Calculated properties

InBaLiAs₂ in P2₁/c by hybrid DFT (HSE06) -> computed least direct gap 1.57 eV
MgTiN2 in R-3m by DFT (r2SCAN) -> hole mass in the heaviest direction 2.19 mₑ, density-of-states mass of the holes 1.00 mₑ, holes' distance to the next band at their edge 0.00 eV, holes' least distance to the next band, among the states near their edge 0.00 eV, limited density-of-states mass of the electrons 1.30 mₑ
quartz-type BPO₄ in P3₁21 by DFT (r2SCAN) -> density 3.06 g/cm³, energy above competing phases 27 meV/atom, cohesive energy 5.94 eV/atom; vs observed: density = 3.069 g/cm³ (high-pressure trigonal, quartz form, X-ray density)
Cu₂SrGeS₄ in I222 by DFT (r2SCAN) -> volume 21.0 Å³ per atom; vs observed: Cu2SrGeS4 (P32): volume = 20.81 Å³/atom (diffraction)
TiS₂ in R3̄m by vdW-DF3-opt2 -> formation energy -1.39 eV per atom; vs observed: TiS2 (hexagonal, P-3m1): formation enthalpy = -407.1 kJ/mol (298 K)
ZnPtSb in F4̄3m by DFT (r2SCAN) -> energy above competing phases 55 meV/atom, states at Fermi level 0.33 per eV per atom
SnSr₃S₄ in R3m by DFT (r2SCAN) -> volume 27.5 Å³ per atom
RhHgCd in I4/mmm by DFT (r2SCAN) -> density 10.98 g/cm³, energy above competing phases 114 meV/atom, cohesive energy 2.34 eV/atom, states at Fermi level 0.38 per eV per atom
ordered Sr₀.₂₅Ca₀.₇₅BrF in P4mm by vdW-DF3-opt2 -> magnetic moment 0.00 μB per atom
NaNbSi2O7·3H2O in P1 by DFT (r2SCAN) -> volume 9.7 Å³ per atom
AuI in I41/amd by hybrid DFT (HSE06) -> computed band gap 2.50 eV
V2B2P in P-6m2 by DFT (r2SCAN) -> computed band gap 0.00 eV
Y3AsS2 in Immm by r²SCAN, from the optical spectrum -> plasma energy of the free electrons 5.57 eV
AlY₃N in Pm3̄m by DFT (r2SCAN) -> volume 21.7 Å³ per atom
ZnLiKO₂ in C2/m by DFT (r2SCAN) -> density 3.60 g/cm³, energy above competing phases 7 meV/atom, cohesive energy 3.62 eV/atom
OsGdH₄ in C222₁ by DFT (r2SCAN) -> formation energy -0.44 eV per atom